We ran r²SCAN on Nb3Al5 in P4/mmm (remark: without LO-TO splitting) and found that its maximum zone-center phonon frequency (no LO-TO splitting) is 335 1/cm.
We ran PBE0@PBE on rock-salt CaS and found that its theoretical band gap is 4.18 eV. As measured, CaS (Fm-3m) has a band gap of 4.4 eV (indirect).
We ran GGA-PBEsol on wurtzite ZnTe (under uniaxial strain of +0.8% in the [0001] direction) and found that its volume is 27.9 Å³ per atom. In the lab, unstrained ZnTe (P63mc) shows a volume of 27.59 Å³/atom (diffraction).
We ran PW91 on MgRu2 in Fd-3m (on the lattice of MgCu2) and found that its density of states within about 0.2 eV of the Fermi energy is 1.531 states/eV per atom.